Calculated properties

PBE0 gives perovskite strontium germanate a volume per atom of 10.9 Å³ per atom. Experimentally, SrGeO3 (C2/c) has a volume of 15.91 Å³/atom (293 K, diffraction).